DFT results

Within PBEsol, RbAgBr₂ (space group R-3m) is found to have a theoretical minimum direct band gap of 2.159 eV. Within vdW-DF-C09, VNbWC3 (space group I4mm) (+1.5% uniaxial strain along [100], other dimensions held) is found to have a theoretical E_gap of 0.00 eV. Within SCAN, Nb₂FeMn (space group Fm-3m) is found to have an average DOS within approximately ±0.2 eV of the Fermi level of 0.650 states/eV per atom, a Fermi velocity averaged over the Fermi surface of 3.581 10⁵ m/s, an electron spin polarization in an energy window around EF of 58.35 % and a maximum spin magnetic moment on a single atom of 1.789 μ_B. SrTa2O6 (space group Pbam) was studied in HSE06, where its highest Γ-point phonon frequency of the simulation cell equals 888.0 cm⁻¹. SrZn (space group Cmcm) was studied in PBEsol, where its cell volume per atom equals 30.1 Å^3/atom. Within PBEsol, HfNbIn (space group I4mm) (remark: doubtful: the cell is unstable against strain in DFT) is found to have a C11 of 120.0 GPa, a C12 of 188.4 GPa, a C13 of 100.5 GPa, a C33 of 172.8 GPa and a C44 of 89.64 GPa. Within r²SCAN, GaAl3P3Sb (space group Cm) (at 1 GPa) (remark: without LO-TO splitting) is found to have a highest-frequency Γ mode without LO–TO splitting of 431 cm⁻¹. alpha-Al (uniaxially strained by -1.2% along [111]) was studied in OFR2, where its average DOS within approximately ±0.2 eV of the Fermi level equals 0.371 states/eV per atom, its Fermi velocity averaged over the Fermi surface equals 14.68 10⁵ m/s, its polarization-averaged intraband plasma energy equals 12.24 eV, its in-plane Drude plasma frequency equals 12.36 eV, its Drude plasma energy ħω_p along the c axis equals 12.00 eV and its orientation-averaged ρλ product equals 5.090 10⁻¹⁶ Ω m². As measured, unstrained Al (Fm-3m) has a plasma energy of 14.98 eV, a plasma energy of 14.8 eV and a product of resistivity and mean free path of 7.6 10⁻¹⁶ Ω m² (single crystal, by Fuchs' model, residual resistivity against thickness). NbWCN (space group Pmn21) was studied in r²SCAN (remark: doubtful), where its electron-phonon interaction constant lambda equals 0.112 and its electronic mean free path at T = 300 K equals 23.36 nm. Within r2SCAN+D3(BJ), Na₂HgTe₂ (space group I4/mmm) is found to have a median optical transition energy E_med of 4.610 eV. VNi₂Al (space group Fm-3m) was studied in RPA@PBEsol (remark: doubtful: it includes the strain energy of another functional's geometry), where its formation energy from the elements equals -0.38 eV/atom. CsClF₆ (space group R-3m) (uniaxially strained by +1% along [11-20]) was studied in HSE06, where its theoretical minimum direct band gap equals 4.745 eV. Within MACE-MPA-0+D3(BJ) (machine-learned potential), Ba2SrW2O9 (space group R-3m) is found to have an incompressibility of 103 GPa. Within PBEsol, LiLa₂AuO₂Se₂ (space group P-4m2) (+2.4% (001) biaxial strain) (remark: doubtful) is found to have a static εr of 24.6. HfPd₆Zn (space group P4/mmm) (+1.5% (001) biaxial strain) was studied in HISS, where its cell volume per atom equals 15.4 Å^3/atom. Within PET-OMat-S (machine-learned potential), Ba2Ru2RhAuB4 (space group C222) is found to have an incompressibility of 84 GPa. Within r²SCAN, TiAgF₆ (space group P-1) (+0.5% (001) biaxial strain) is found to have an a-axis lattice constant of 5.096 Å, a lattice parameter b of 5.225 Å, a c lattice constant of 5.496 Å, a calculated density of 4.016 g/cm^3, a mean nearest-neighbor separation of 1.899 Å and a shortest Ti nearest-neighbour distance of 1.829 Å. When TiAgF6 (P-1) is measured, a = 5.16, b = 5.161, c = 5.675 Å (powder, on the paper's own axes). TiNbMoSi₆ (space group P2) was studied in LDA (remark: doubtful: it includes the strain energy of another functional's geometry), where its formation energy from the elements equals -0.62 eV/atom. wurtzite CdTe (+3% [11-20]/[1-100] shear strain) was studied in PET-OMat-S (machine-learned potential), where its total energy per atom referenced to zero strain equals 1.225 meV atom⁻¹ and its stress in shear equals 0.358 GPa. RbY₂InS₄ (space group P-6m2) (-1% (11-20) biaxial strain) was studied in r²SCAN, where its static εr equals 17.0. Within PBE0, Ag2SrSnCl6 (space group R3) is found to have a cell volume per atom of 28.4 Å^3/atom. Within HSE06, Ba2Au (space group P-3m1) is found to have an incompressibility of 11 GPa. Within bond-order (force field), Cd₅Se₃Te₂ (space group Imm2) (+1.6% biaxial strain parallel to (010), zero out-of-plane strain) is found to have a lowest q = 0 optical phonon frequency ν_opt (minus sign if imaginary) of 44.37 cm⁻¹. Within r²SCAN, Ga₅P₂As₃ (space group I-4m2) is found to have a calculated density of 4.859 g/cm^3, a mean nearest-neighbor separation of 2.410 Å, an a-axis lattice constant of 3.948 Å, a c lattice constant of 27.86 Å and an average of the 4 shortest interatomic distances from the Ga site of 2.416 Å.